Calculations on MnFe2Si [Fm-3m] (+3% biaxial strain in the (001) plane) with MACE-MPA-0 (machine-learned potential) yield an energy relative to the unstrained cell of 16.80 meV/atom and a mean in-plane stress, positive in tension of 7.970 GPa.
Calculations on rhenium triboride (ReB$_3$) [No. 166] (+3% (0001) biaxial strain, out-of-plane dimension fixed) with DFT-LDA yield a density of states within about 0.2 eV of the Fermi level of 0.372 states/eV per atom.
With SCAN, we obtain for Ba$_2$PtNiS$_6$ [No. 225] (remark: doubtful: it includes the strain energy of another functional's geometry) an energy of formation of -0.9 eV per atom.
With r2SCAN+SOC, we obtain for CrCoPt$_2$ [No. 123] (+4.5% biaxial strain parallel to (001)) a density of states within about 0.2 eV of the Fermi level of 1.202 states/eV per atom, a largest spin moment on one atom of 3.089 μB and a largest orbital moment on one atom, in size of 0.069 μB.
Calculations on HfMo3W2N6 [P3m1] (on the lattice of HfMo3Cr2N6) with r2SCAN meta-GGA yield a density of states within about 0.4 eV of the Fermi level of 0.342 states/eV per atom.
Calculations on VMn2Ge [P4/mmm] (+2.4% biaxial strain in the (100) plane) with LDA+SOC yield a density of states within about 0.2 eV of the Fermi level of 0.908 states/eV per atom, a largest spin moment on one atom of 0.588 μB and a largest orbital moment on one atom, in size of 0.010 μB.
With r2SCAN meta-GGA, we obtain for Pd$_4$AuIn [No. 12] a lattice constant a of 8.930 Å, a lattice constant b of 3.950 Å, a lattice constant c of 5.773 Å, a density of 12.67 g/cm³, a mean distance to the nearest neighbour of 2.816 Å and a β of the conventional cell of 108.4 °.
With rVV10, we obtain for C$_{28}$H$_{20}$N$_2$O$_2$S$_2$ [No. 14] (at 1 GPa) a lowest optical phonon at the zone centre (negative if imaginary) of 33.87 cm⁻¹.
Calculations on Mg$_2$AgAu$_3$Cd$_{10}$ [No. 8] with r2SCAN meta-GGA yield a computed band gap of 0.0 eV.
With optB88-vdW, we obtain for Ir3Pt4Cu [P4/mmm] (remark: doubtful: it includes the strain energy of another functional's geometry) an energy of formation of 0.1 eV per atom.
Calculations on B2 NiMn [Pm-3m] (+1% uniaxial strain along [001]) with r2SCAN meta-GGA yield a net moment of 2.4 μB per atom.
With SevenNet-l3i5 (machine-learned potential), we obtain for LuCu$_6$S$_8$ [No. 225] (remark: without LO-TO splitting) a top optical phonon of 293 cm⁻¹.
With optB88-vdW, we obtain for IrRuNi$_4$Al$_6$ [No. 107] an energy of formation of -0.7 eV per atom.
With GGA-PBEsol, we obtain for chromium monosilicide (CrSi) [No. 221] an energy of formation of -0.1 eV per atom. Experiment gives CrSi (P213) a formation enthalpy of -53.3 kJ/mol (298 K, Knudsen effusion mass spectrometry).
Calculations on Sn$_2$TaZrO$_6$ [No. 160] with r2SCAN meta-GGA yield a density of 7.131 g/cm³, a mean distance to the nearest neighbour of 2.072 Å, a lattice constant a of 5.850 Å, a lattice constant c of 14.27 Å and a mean distance from the Sn site to its 6 nearest neighbours of 2.653 Å.
Calculations on SrZrTi$_2$O$_7$ [No. 5] with HSE06 hybrid DFT yield a density of 3.969 g/cm³, a mean distance to the nearest neighbour of 1.887 Å, a lattice constant a of 7.288 Å, a lattice constant b of 8.998 Å, a lattice constant c of 5.024 Å and a β of the conventional cell of 100.9 °.
With HSE06 hybrid DFT, we obtain for VNiAs [No. 62] (under uniaxial strain of +3% in the [100] direction) a density of states within about 0.4 eV of the Fermi level of 0.284 states/eV per atom, an energy relative to the unstrained cell of 7.781 meV/atom and a uniaxial stress, positive in tension of 6.421 GPa.
Calculations on AgPd2Zn [P4/mmm] (started as Cmmm) with RPA@r2SCAN yield an energy of formation of -0.4 eV per atom.
Calculations on WSn$_2$ [No. 70] (at the lattice parameters of CrSn$_2$) with GGA-PBEsol yield a density of states within about 0.4 eV of the Fermi level of 0.407 states/eV per atom.
With LDA (VWN), we obtain for PtLi$_7$ [No. 225] (+3% biaxial strain parallel to (001)) (remark: doubtful: the k-mesh, or the interpolation on it, may be too coarse) a density of states within about 0.2 eV of the Fermi level of 0.372 states/eV per atom.
Calculations on Ga$_2$TeSe [No. 186] (+1.6% biaxial strain parallel to (0001)) with PET-OMat-S+D3(BJ) (machine-learned potential) yield a volume of 28 Å³ per atom.
With r2SCAN meta-GGA, we obtain for Cs$_2$LiOsC$_6$N$_6$ [No. 225] a net moment of 0.1 μB per atom.
With MACE-MPA-0 (machine-learned potential), we obtain for NaInSnTe$_4$ [No. 82] a shear modulus (Hill average) of 7.42 GPa, a Young's modulus (Hill average) of 19.21 GPa, an elastic constant C11 of 21.84 GPa, an elastic constant C12 of 8.98 GPa, an elastic constant C13 of 14.43 GPa and an elastic constant C33 of 23.17 GPa.
Calculations on C$_{10}$H$_{10}$O$_4$S$_2$ [No. 2] (at 8 GPa) with SevenNet-l3i5+D3(BJ) (machine-learned potential) yield a volume of 7 Å³ per atom. As measured, C10H10O4S2 (P-1) at ambient pressure has a volume of 10.29 Å³/atom (296 K, diffraction).